DFT results

Q: What does r2SCAN give for BiAg3K3P (space group R3m)?
A: The D_calc is 4.811 g/cm3, the average nearest-neighbour interatomic distance is 2.909 Å, the unit-cell edge length a is 6.082 Å, the cell length c is 22.01 Å, the avg. distance from Bi to its 3 NNs is 2.792 Å and the avg. distance from P to its 3 NNs is 2.466 Å.

Q: What does r2SCAN give for AgF2H (space group P63/mmc)?
A: The D_calc is 4.362 g/cm3, the average nearest-neighbour interatomic distance is 1.466 Å, the minimum distance from H to its nearest neighbors is 1.135 Å and the longest H–X distance (X = first-shell neighbor) is 1.135 Å.

Q: What does HSE06 give for Ba4Ra2As3I3 (space group P-1)?
A: The D_calc is 5.108 g/cm3, the average nearest-neighbour interatomic distance is 3.388 Å, the unit-cell edge length a is 8.459 Å, the unit-cell edge length b is 8.459 Å, the cell length c is 8.886 Å and the avg. distance from Ra to its 3 NNs is 3.346 Å.

Task: estimate the r2SCAN result for GaRuGe (space group F-43m).
Answer: D_calc 8.085 g/cm3, average nearest-neighbour interatomic distance 2.532 Å, unit-cell edge length a 5.848 Å and mean distance between the ruthenium site and the 8 closest atoms 2.532 Å

Task: estimate the r2SCAN result for ZrLaN2 (space group R-3m).
Answer: D_calc 7.331 g/cm3, average nearest-neighbour interatomic distance 2.377 Å, unit-cell edge length a 3.384 Å, cell length c 17.69 Å and mean distance between the lanthanum site and the 6 closest atoms 2.616 Å

Task: estimate the r2SCAN+rVV10 result for Zr2MoSe3Te3 (space group Cm) (remark: not the ground state).
Answer: D_calc 6.070 g/cm3, average nearest-neighbour interatomic distance 2.691 Å, unit-cell edge length a 14.55 Å, unit-cell edge length b 3.830 Å, cell length c 9.358 Å and β (conventional cell) 109.6 °

Q: What does r2SCAN give for ordered Mg0.5Cd0.5GeP2 (space group I-4)?
A: The D_calc is 3.793 g/cm3, the average nearest-neighbour interatomic distance is 2.387 Å, the unit-cell edge length a is 5.756 Å, the cell length c is 10.72 Å and the mean distance between the germanium site and the 4 closest atoms is 2.333 Å.

Experiment gives CdBr2 (R-3m) a density of 5.19 g/cm³ (298 K).
Q: What does r2SCAN+D3(BJ) give for cadmium bromide (space group P3m1)?
A: The D_calc is 5.202 g/cm3, the average nearest-neighbour interatomic distance is 2.784 Å, the unit-cell edge length a is 3.989 Å, the cell length c is 18.92 Å and the mean distance between the bromine site and the 3 closest atoms is 2.784 Å.

Task: estimate the r2SCAN result for Mo5Nb3 (space group Fmmm).
Answer: D_calc 9.613 g/cm3, average nearest-neighbour interatomic distance 2.762 Å, unit-cell edge length a 6.401 Å, unit-cell edge length b 9.007 Å, cell length c 9.091 Å and mean distance between the niobium site and the 8 closest atoms 2.771 Å

Task: estimate the r2SCAN+D3(BJ) result for BiTlSe3 (space group R3m).
Answer: D_calc 7.768 g/cm3, average nearest-neighbour interatomic distance 2.840 Å, unit-cell edge length a 4.128 Å, cell length c 28.26 Å and mean distance between the thallium site and the 6 closest atoms 2.883 Å

Q: What does r2SCAN give for InAl5SbAs5 (space group Cm)?
A: The D_calc is 4.045 g/cm3, the average nearest-neighbour interatomic distance is 2.498 Å, the unit-cell edge length a is 7.136 Å, the unit-cell edge length b is 12.40 Å, the cell length c is 7.320 Å and the β (conventional cell) is 108.9 °.

Q: What does r2SCAN give for MoTiCAs (space group P-6m2)?
A: The D_calc is 7.279 g/cm3, the average nearest-neighbour interatomic distance is 2.272 Å, the unit-cell edge length a is 3.207 Å, the cell length c is 11.82 Å and the mean distance between the molybdenum site and the 3 closest atoms is 2.158 Å.

Experimentally, InRuSc2 (P4/mmm) has a = 3.303, c = 7.052 Å (293 K, diffraction).
Q: What does r2SCAN give for InRuSc2 (space group P4/mmm)?
A: The D_calc is 6.556 g/cm3, the average nearest-neighbour interatomic distance is 2.858 Å, the unit-cell edge length a is 3.280 Å, the cell length c is 7.201 Å and the mean distance between the ruthenium site and the 8 closest atoms is 2.772 Å.

Q: What does r2SCAN give for TaCaBa2S6 (space group C2/m)?
A: The D_calc is 4.415 g/cm3, the average nearest-neighbour interatomic distance is 2.605 Å, the unit-cell edge length a is 12.34 Å, the unit-cell edge length b is 6.939 Å, the cell length c is 7.382 Å and the β (conventional cell) is 125.1 °.

Q: What does r2SCAN give for ordered Mg0.25Cd0.25Zn0.5Te (space group I-4)?
A: The D_calc is 5.139 g/cm3, the average nearest-neighbour interatomic distance is 2.695 Å, the unit-cell edge length a is 6.336 Å, the cell length c is 12.52 Å, the avg. distance from Mg to its 4 NNs is 2.794 Å and the avg. distance from Cd to its 4 NNs is 2.834 Å.

Task: estimate the r2SCAN+D3(BJ) result for Tl2MgS4 (space group R-3m).
Answer: D_calc 5.416 g/cm3, average nearest-neighbour interatomic distance 2.506 Å, unit-cell edge length a 3.949 Å, cell length c 38.23 Å and mean first-shell distance at the S site 2.569 Å

Q: What does r2SCAN give for Sn3Nb2TaSe6 (space group P-62m)?
A: The D_calc is 6.979 g/cm3, the average nearest-neighbour interatomic distance is 2.677 Å, the unit-cell edge length a is 5.974 Å, the cell length c is 9.213 Å, the avg. distance from Ta to its 6 NNs is 2.585 Å and the avg. distance from Nb to its 6 NNs is 2.597 Å.

Task: estimate the HSE06 result for YSbO2S (space group P3m1).
Answer: D_calc 5.463 g/cm3, average nearest-neighbour interatomic distance 2.319 Å, unit-cell edge length a 3.817 Å, cell length c 6.617 Å and mean distance between the antimony site and the 4 closest atoms 2.233 Å

Task: estimate the r2SCAN result for Ba4AsBiO (space group I4mm).
Answer: D_calc 5.634 g/cm3, average nearest-neighbour interatomic distance 2.937 Å, unit-cell edge length a 5.201 Å, cell length c 18.51 Å and mean distance between the arsenic site and the 9 closest atoms 3.575 Å

Q: What does PBEsol give for Mn6AlGa2Si3 (space group Immm)?
A: The D_calc is 6.753 g/cm3, the average nearest-neighbour interatomic distance is 2.516 Å, the unit-cell edge length a is 3.725 Å, the unit-cell edge length b is 6.821 Å, the cell length c is 11.23 Å and the avg. distance from Al to its 12 NNs is 2.562 Å.

Task: estimate the r2SCAN result for Heusler AlPd2Zr (+1% biaxial strain in the (001) plane).
Answer: D_calc 8.262 g/cm3, average nearest-neighbour interatomic distance 2.786 Å, minimum distance from Pd to its nearest neighbors 2.786 Å, longest Pd–X distance (X = first-shell neighbor) 2.786 Å and strain perpendicular to the (001) plane -1.539 %

Q: What does r2SCAN give for YLaLiNaTe4 (space group P2/m)?
A: The D_calc is 5.004 g/cm3, the average nearest-neighbour interatomic distance is 3.133 Å, the unit-cell edge length a is 7.720 Å, the unit-cell edge length b is 4.494 Å, the cell length c is 7.796 Å and the β (conventional cell) is 109.5 °.

Task: estimate the HSE06 result for BiSr2LiO (space group P4/mmm).
Answer: D_calc 5.638 g/cm3, average nearest-neighbour interatomic distance 2.624 Å, unit-cell edge length a 5.126 Å, cell length c 4.563 Å and mean distance between the bismuth site and the 12 closest atoms 3.496 Å

Task: estimate the HSE06 result for Ba4Sb2O (space group I4mm).
Answer: D_calc 5.256 g/cm3, average nearest-neighbour interatomic distance 3.016 Å, unit-cell edge length a 5.236 Å, cell length c 18.64 Å and mean first-shell distance at the Ba site 3.519 Å

Task: estimate the r2SCAN result for ordered AgGe0.5Si0.5S2 (space group Fmm2).
Answer: D_calc 4.290 g/cm3, average nearest-neighbour interatomic distance 2.276 Å, unit-cell edge length a 7.046 Å, unit-cell edge length b 8.782 Å, cell length c 11.13 Å and mean distance between the sulfur site and the 4 closest atoms 2.467 Å

Task: estimate the HSE06 result for FeCsF6 (space group R-3m).
Answer: D_calc 3.423 g/cm3, average nearest-neighbour interatomic distance 1.925 Å, unit-cell edge length a 7.971 Å, cell length c 8.007 Å and mean distance between the iron site and the 6 closest atoms 1.743 Å

Q: What does r2SCAN give for PdAu (space group P-6m2)?
A: The D_calc is 15.46 g/cm3, the average nearest-neighbour interatomic distance is 2.832 Å, the unit-cell edge length a is 2.832 Å, the cell length c is 4.692 Å and the mean distance between the gold site and the 12 closest atoms is 2.846 Å.

Q: What does r2SCAN give for ZnHf2La (space group P4/mmm)?
A: The D_calc is 10.29 g/cm3, the average nearest-neighbour interatomic distance is 2.968 Å, the unit-cell edge length a is 3.295 Å, the cell length c is 8.343 Å and the mean distance between the hafnium site and the 13 closest atoms is 3.203 Å.

Q: What does r2SCAN give for ordered Hf1.5Ti0.5Pd (space group P4mm)?
A: The D_calc is 11.94 g/cm3, the average nearest-neighbour interatomic distance is 2.831 Å, the unit-cell edge length a is 3.223 Å, the cell length c is 10.66 Å and the mean distance between the titanium site and the 14 closest atoms is 3.033 Å.

Task: estimate the r2SCAN result for Nb2WZr (space group Fm-3m).
Answer: D_calc 10.51 g/cm3, average nearest-neighbour interatomic distance 2.871 Å, unit-cell edge length a 6.630 Å and mean distance between the niobium site and the 8 closest atoms 2.871 Å

Q: What does r2SCAN give for ScPS2Se2 (space group C2)?
A: The D_calc is 3.271 g/cm3, the average nearest-neighbour interatomic distance is 2.174 Å, the unit-cell edge length a is 8.092 Å, the unit-cell edge length b is 7.659 Å, the cell length c is 6.300 Å and the β (conventional cell) is 129.2 °.

Q: What does r2SCAN give for TaAu (space group P4/nmm)?
A: The D_calc is 17.91 g/cm3, the average nearest-neighbour interatomic distance is 2.824 Å, the unit-cell edge length a is 3.416 Å, the cell length c is 6.006 Å and the mean distance between the gold site and the 14 closest atoms is 3.025 Å.